Calculated properties

According to LDA+U, tetragonal strontium molybdate has an ε(0) of 10. Experimentally, it has a static permittivity of 9.49 (ceramic, microwave frequency).
At the PET-MAD-S 1.6 (machine-learned potential) level, In2GaAlP4 (I-42m) shows a V/N of 23 Å³/atom.
At the mBEEF level, Cd2Cs2SSe2 (C2/m) shows a CBM effective mass of 0.30 m₀.
According to PET-OMat-S (machine-learned potential), In3GaAsSb3 (Pm) has a lowest zone-centre optic mode frequency (negative when imaginary) of 24.03 cm^-1.
At the HSE06 hybrid DFT level, LaCN2I (P2_1/m) shows a theoretical lowest direct bandgap of 3.174 eV.
According to r2SCAN meta-GGA, Na3UO4 (I4/mmm) has a CBM effective mass of 2.63 m₀.
At the DFT (PBEsol) level, ordered Ba0.5Ca0.5WO4 (I-4) (remark: doubtful) shows a CBM effective mass of 2.08 m₀.
According to DFT (PBEsol), ordered PbSe0.25S0.5Te0.25 (Pmmm) has an E_f of -0.5 eV atom⁻¹.
According to MS0, W3Mo2Ru (P4/mmm) has a density of states within about 0.2 eV of the Fermi energy of 0.857 states/eV per atom.
According to DFT-LDA, HfCrAs2 (P-3m1) has a density of states within about 0.4 eV of the Fermi energy of 0.557 states/eV per atom and a largest atomic spin magnetic moment of 2.634 μB.
At the EV93 level, Pb3BaS4 (Cmmm) (remark: doubtful) shows a harmonic mean of the directional hole effective masses of 0.209 m₀.
At the DFT (PBEsol) level, tungsten dinitride (Fd-3m) shows a V/N of 26 Å³/atom. Experimentally, WN2 (R-3m) has a volume of 13.18 Å³/atom (diffraction).